{"compound": "AcF2I", "space_group": "P-3m1", "system": "-2.4% uniaxial strain along [1-100]", "method": "HSE06+D3(BJ)", "volume [Å³ per atom]": 23.0}
{"compound": "HfWGeSi3", "space_group": "P4mm", "method": "r2SCAN meta-GGA", "volume [Å³ per atom]": 15.0}
{"compound": "Au2 Ba1 Ca1 Zn1", "space_group": "I-4m2", "method": "PET-OMAD-S (machine-learned potential)", "volume [Å³ per atom]": 25.4}
{"compound": "CrAg5", "space_group": "Cmmm", "method": "MS0", "volume [Å³ per atom]": 16.8}
{"compound": "C1 Ti1 W1", "space_group": "P31m", "method": "optPBE-vdW", "volume [Å³ per atom]": 12.7}
{"compound": "ordered PdTe0.75Se1.25", "space_group": "P3m1", "method": "HSE06 hybrid DFT", "volume [Å³ per atom]": 21.5}
{"compound": "NBrCl", "space_group": "P-1", "system": "+2.4% biaxial strain in the (100) plane", "method": "r2SCAN+D3(BJ)", "volume [Å³ per atom]": 28.1}
{"compound": "Mg4MoTeO10", "space_group": "Amm2", "method": "GAM", "volume [Å³ per atom]": 12.4}
{"compound": "CdInSbTe", "space_group": "R3m", "method": "DFT (PBEsol)", "volume [Å³ per atom]": 34.5}
{"compound": "In2AlN3", "space_group": "P3m1", "system": "-1% uniaxial strain along [0001]", "method": "N12", "volume [Å³ per atom]": 13.5}
{"compound": "A15 Ta3Au", "space_group": "Pm-3n", "system": "-0.5% biaxial strain in the (001) plane", "method": "TM", "volume [Å³ per atom]": 17.4, "experimental value": "unstrained Ta3Au (Pm-3n): volume = 17.78 Å³/atom (diffraction)"}
{"compound": "cuprite (Cu2O)", "system": "+1% biaxial strain in the (110) plane", "method": "DFT (PBEsol)", "volume [Å³ per atom]": 12.6, "experimental value": "unstrained Cu2O (Pn-3m): volume = 12.96 Å³/atom (diffraction)"}
{"compound": "CdI2-type HfSe2", "system": "-0.5% uniaxial strain along [11-20]", "method": "rev-vdW-DF2", "volume [Å³ per atom]": 24.7}
{"compound": "Rh2 Ta1", "space_group": "Cmmm", "system": "+1.6% biaxial strain in the (001) plane", "method": "HSEsol+SOC", "volume [Å³ per atom]": 14.7}
{"compound": "PtAu4", "space_group": "I4/m", "method": "HISS", "volume [Å³ per atom]": 16.9}
{"compound": "ordered Hg0.25Zn0.75S", "space_group": "Cm", "system": "at 0.5 GPa", "method": "r2SCAN meta-GGA", "volume [Å³ per atom]": 20.9}
{"compound": "Mo2 Nb2 W1", "space_group": "I4/mmm", "method": "PET-OMat-S (machine-learned potential)", "volume [Å³ per atom]": 16.8}
{"compound": "Ag2 Ge1 Hg1 S1 Se3", "space_group": "Cm", "method": "PET-OMat-S (machine-learned potential)", "volume [Å³ per atom]": 26.5}
{"compound": "Al1 Sc2 Zn1", "space_group": "P4/mmm", "method": "r2SCAN+D3(BJ)", "volume [Å³ per atom]": 18.5}
{"compound": "ordered Ga0.375Al0.625Sb", "space_group": "R3m", "method": "r2SCAN meta-GGA", "volume [Å³ per atom]": 29.2}
{"compound": "LaYInAl", "space_group": "F-43m", "method": "MS2", "volume [Å³ per atom]": 26.6}
{"compound": "Ni1 Ru1 Sn2 V2", "space_group": "I-42d", "method": "DFT (PBEsol)", "volume [Å³ per atom]": 17.0}
{"compound": "Ge2 O8 Si1 Sn1", "space_group": "Cmmm", "method": "DFT (PBEsol)", "volume [Å³ per atom]": 9.7}
{"compound": "beta-PbO2", "space_group": "P42/mnm", "system": "+1.5% uniaxial strain along [100]", "method": "B3LYP", "volume [Å³ per atom]": 14.5, "experimental value": "unstrained PbO2 (P42/mnm): volume = 13.88 Å³/atom (diffraction)"}
{"compound": "Cd6 S5 Se1", "space_group": "C2/m", "method": "BEEF-vdW", "volume [Å³ per atom]": 21.8}
{"compound": "rhombohedral LaFeO3", "space_group": "R-3c", "system": "-1.2% biaxial strain in the (0001) plane", "method": "MACE-MPA-0 (machine-learned potential)", "volume [Å³ per atom]": 12.4, "experimental value": "unstrained LaFeO3 (Pnma): volume = 12.14 Å³/atom (275 K, diffraction)"}
{"compound": "In1 Lu1 N4 Sc2", "space_group": "P4/mmm", "method": "PET-MAD-S 1.6 (machine-learned potential)", "volume [Å³ per atom]": 12.1}
{"compound": "Ga1 In1 Na2 Se4", "space_group": "I-4", "method": "WC", "volume [Å³ per atom]": 28.1}
{"compound": "CsRbCaBrI3", "space_group": "Imm2", "method": "DFT-LDA", "volume [Å³ per atom]": 42.3}
{"compound": "Cd6 S1 Se4 Te1", "space_group": "P3m1", "method": "DFT (PBEsol)", "volume [Å³ per atom]": 28.5}
{"compound": "Au1 Cu2 Sn1", "space_group": "P3m1", "method": "PET-OMat-S (machine-learned potential)", "volume [Å³ per atom]": 17.2}
{"compound": "Ta2PtAl3", "space_group": "P3m1", "method": "DFT (PBEsol)", "volume [Å³ per atom]": 16.3}